compound & space group & measured & theory & result \\
\hline
double perovskite La$_{2}$NiIrO$_{6}$ & - & - & r2SCAN & Ni magnetic moment 1.62 μB; Ir magnetic moment 0.50 μB \\
MnPtCl$_{6}$ & C2 & - & r²SCAN+U+rVV10 & Mn magnetic moment 4.47 μB \\
Cu$_{2}$MgMn$_{3}$O$_{8}$ & P4$_{3}$32 & - & r2SCAN & Cu magnetic moment -0.11 μB; Mn magnetic moment 2.64 μB \\
Cu(ClO$_{4}$)$_{2}$·8H$_{2}$O & P2$_{1}$/c & - & r²SCAN+rVV10 & Cu magnetic moment 0.75 μB \\
CuTa$_{2}$(P$_{2}$O$_{7}$)$_{3}$ & P2$_{1}$/c & - & r2SCAN & Cu magnetic moment 0.78 μB \\
Sr$_{3}$Cr$_{2}$O$_{8}$ & R$\bar{3}$m & - & r2SCAN & Cr magnetic moment 0.75 μB \\
Ce2NiSiI2 & P3m1 & - & r²SCAN+rVV10 & Ni magnetic moment -0.17 μB \\
Ni & Fm-3m & ordered moment 0.62 μB (for Ni, neutron scattering) & r2SCAN & Ni magnetic moment 0.81 μB \\
Cu2RhCl6 & P-1, No. 2 & - & r²SCAN+rVV10 & Cu magnetic moment 0.30 μB; Rh magnetic moment 0.09 μB \\